Computed values

LDA predicts that Nb2Ti3N5 (I4/mmm) (+3% uniaxial strain along [100]) has an atomic volume of 9.8 Å^3/atom.
CHGNet 0.3.0 (machine-learned potential) gives Mg2CdHg3O6 (R3) (+2% biaxial strain in the (0001) plane) an atomic volume of 16.3 Å^3/atom.
PBE predicts that YAg2P2 (I4/mmm) has an atomic volume of 18.7 Å^3/atom.
PBE gives LaFeS3 (R3m) (at 1.5 GPa) an atomic volume of 19.2 Å^3/atom.
rev-vdW-DF2 predicts that C (R-3m) (started as R-3m (form 1)) has an atomic volume of 9.0 Å^3/atom. As measured, C (Fd-3m) has a volume of 5.67 Å³/atom (293 K, diffraction).
PBEsol gives W2MoO9 (Cmmm) (+1% biaxial strain in the (001) plane) an atomic volume of 15.3 Å^3/atom.
PET-OMAD-S+D3(BJ) (machine-learned potential) predicts that layered hexagonal scandium nitride has an atomic volume of 12.8 Å^3/atom. In the lab, ScN (Fm-3m) shows a volume of 10.94 Å³/atom (diffraction).
PBEsol gives ferroelectric orthorhombic hafnium oxide an atomic volume of 11.0 Å^3/atom. As measured, HfO2 (P21/c) has a volume of 11.53 Å³/atom (diffraction).
PBEsol gives Bi3Sb (Pm) (+1.5% uniaxial strain along [001]) an atomic volume of 33.8 Å^3/atom.
PBE gives ordered KSnAs0.5Sb0.5 (P3m1) (+1% uniaxial strain along [1-100]) an atomic volume of 35.5 Å^3/atom.
SCAN predicts that Na4AsBr (I4/mmm) has an atomic volume of 28.1 Å^3/atom.
EAM (force field) predicts that Co6PtPd (P4/mmm) has an atomic volume of 12.1 Å^3/atom.
r2SCAN+D3(BJ) gives NbWSSe3 (P3m1) (-1% biaxial strain in the (0001) plane) an atomic volume of 20.3 Å^3/atom.
LDA predicts that Mg2ZrSnO6 (Fm-3m) has an atomic volume of 12.6 Å^3/atom.
PBE predicts that MnSe2 (Pa-3) (spins alternating (111) planes) has an atomic volume of 17.4 Å^3/atom.
vdW-DF-cx gives hcp zinc (P6_3/mmc) (at 2 GPa) an atomic volume of 13.5 Å^3/atom. Experimentally, Zn (P63/mmc) at ambient pressure has a volume of 15.21 Å³/atom (diffraction).